- Cd6RuPtC2 (P4/mmm): PBEsol E_f 0.98 eV atom⁻¹
- thortveitite-type indium digermanate, at 6 GPa: HSE06@PBE computed Eg^dir 4.089 eV; vs expt.: In2Ge2O7 (C2/m) at ambient pressure: band gap 4.43 eV
- ordered Ga0.5Al0.5As (#156), at 1.5 GPa: MS2 hole effective mass (harmonic mean over directions) 0.204 m_0
- hcp Ag (P63/mmc), +2.4% biaxial strain in the (10-10) plane, other dimensions held: SCC-DFTB (tight binding) (remark: without LO-TO splitting) highest phonon wavenumber at q = 0 (without LO–TO splitting) 103 1/cm
- GeBi3SbTe7 (P3m1), -1.5% biaxial strain in the (0001) plane: rev-vdW-DF2 strain perpendicular to the (0001) plane 1.721 %
- A15 Ta3Sb: PBEsol (remark: doubtful) N(E) within ~0.2 eV of EF 0.369 states/eV per atom
- In2TeSe (R3m): PET-OMat-S+D3(BJ) (machine-learned potential) E_f -0.37 eV atom⁻¹
- Cs2YAgF6 (#225), +4.5% isotropic strain within the (110) plane: WC me* 0.52 m_0
- Ba2SrTi3O9 (#65), at 10 GPa: PBEsol (remark: doubtful) hole effective mass (harmonic mean over directions) 1.100 m_0
- Bi2Te2Se, two-dimensional crystal: PBE+D3(BJ) (remark: doubtful) E_vac − E_VBM 5.36 eV
- Sb3Se2S (#164): LDA average volume per atom 24.4 Å³/atom
- zinc-blende NbN (F-43m): PBE (remark: without LO-TO splitting) highest phonon wavenumber at q = 0 (without LO–TO splitting) 422 1/cm
- SnTe (stannous telluride), two-dimensional crystal: PBEsol E_vac − E_CBM 3.44 eV
- Mg3ZnSn2O8 (#166), uniaxial strain ε = +0.8% along [0001]: PBEsol energy relative to the unstrained structure 0.453 meV per atom, σ_uniaxial (tensile > 0) 1.804 GPa
- HfReS2Se2 (#187), with the lattice vectors of MoReS2Se2: r2SCAN N(E) within ~0.2 eV of EF 0.486 states/eV per atom, spin polarization near the Fermi level 29.04 %, largest local spin magnetic moment μ_spin 0.621 Bohr magnetons
- GeSb2S4 (R3m), +1% uniaxial strain along [0001]: PBEsol0 computed energy band gap 0.89 eV
- InSb3Te6, two-dimensional crystal: PBE (remark: doubtful) computed Eg^dir 0.818 eV
- Ta2Mo (Fmmm), on the lattice of W2Mo: r2SCAN N(E) within ~0.2 eV of EF 0.797 states/eV per atom, average vF 6.327 10⁵ m/s
- Cu (copper): AM05 elastic stiffness constant C44 95.51 GPa, isotropic Poisson ratio (VRH) 0.336, longitudinal acoustic velocity (polycrystalline average) 5.122 km/s, speed of sound (shear waves, polycrystal) 2.546 km/s, elastic-constant Debye temperature TD 378.8 K; vs expt.: C44 75.3 GPa (cubic, single crystal, 298 K, adiabatic), Poisson's ratio 0.34 (polycrystal, 295 K), longitudinal speed of sound 4660 m/s (sheet, grade M-1, acoustic wave velocities), transverse speed of sound 2250 m/s (polycrystal, ultrasonic), Debye temperature 343 K (fcc)
- ordered Hf0.75Zr0.25O2 (#10): r2SCAN (remark: doubtful) me* 0.98 m_0
- HfZrTi2S8 (P3m1), +1.5% biaxial strain in the (0001) plane: PBE+D3(BJ) strain perpendicular to the (0001) plane -0.594 %
- AlBN2 (#59), at 4 GPa: rev-vdW-DF2 (remark: without LO-TO splitting) highest phonon wavenumber at q = 0 (without LO–TO splitting) 1225 1/cm
- NiO (nickelous oxide), two-dimensional crystal: PBEsol N(E) within ~0.4 eV of EF 0.894 states/eV per atom, spin polarization near the Fermi level -38.78 %, Γ-point frequency of the computational cell's topmost phonon branch 603.0 1/cm, largest local spin magnetic moment μ_spin 0.813 Bohr magnetons
- L10 CoPt, NM calculation: PBEsol N(E) within ~0.4 eV of EF 2.090 states/eV per atom, ΔE vs. the FM-initialized calculation 259.7 meV per Co atom
- Li4YNbN4 (#10): PBE (remark: doubtful: it includes the strain energy of another functional's geometry) E_f -0.91 eV atom⁻¹
- Pt2BC2 (I4/mmm): PBE E_f 0.93 eV atom⁻¹
- rock-salt AgF (Fm-3m), +0.5% biaxial strain in the (110) plane: AM05 average vF 2.113 10⁵ m/s, energy relative to the unstrained structure -0.028 meV per atom, mean biaxial stress (tension positive) -0.177 GPa
- HfSnO4 (#166), at 5 GPa: PBEsol lowest zone-centre optic mode frequency (negative when imaginary) 116.3 1/cm, ⟨ε∞⟩ 5.340, n∞ (orientational average) 2.311, double refraction (ne − no) -0.051
- Pt3PdGeSi3 (#6): optB88-vdW average volume per atom 15.9 Å³/atom
- LaCrGe3 (#194): PBEsol N(E) within ~0.2 eV of EF 0.388 states/eV per atom, spin polarization near the Fermi level -46.77 %, largest local spin magnetic moment μ_spin 1.488 Bohr magnetons; vs expt.: ordered moment 1.22 μB (hexagonal BaNiO3-type, for Cr, neutron diffraction)
- SnGe4Si (#44), +2% isotropic strain within the (001) plane: PBEsol unit cell dimension a 4.170 Å, b lattice parameter 4.186 Å, c 17.04 Å, D_calc 4.882 g cm⁻³, mean NN distance 2.501 Å, shortest Si nearest-neighbour distance 2.466 Å
- ordered Ni2Ge0.75Si0.25 (#187): LAK (remark: doubtful: it includes the strain energy of another functional's geometry) E_f -0.19 eV atom⁻¹